First-principles data

| crystal | symmetry | functional | volume [Å³/atom] | measured |
|---|---|---|---|---|
| BiC₃Pd₅ | C2 | r²SCAN+rVV10 | 13.9 | - |
| Ge₂HfN₄ | P4₁22 | r2SCAN meta-GGA | 11.1 | - |
| MgCrRu2 | Fm-3m | r2SCAN meta-GGA | 13.3 | - |
| inverse Heusler CoFe₂Ge | - | r2SCAN meta-GGA | 11.5 | - |
| NiZnAs | F-43m | r²SCAN+rVV10 | 14.6 | - |
| AlCMoY | P1̄ | r2SCAN meta-GGA | 16.3 | - |
| B2 RuV | Pm3̄m | r2SCAN meta-GGA | 13.5 | volume = 13.37 Å³/atom (diffraction) |
| AlO₄V₂ | P4₁22 | r²SCAN+U | 10.2 | AlO4V2 (Fd-3m): volume = 9.82 Å³/atom (diffraction) |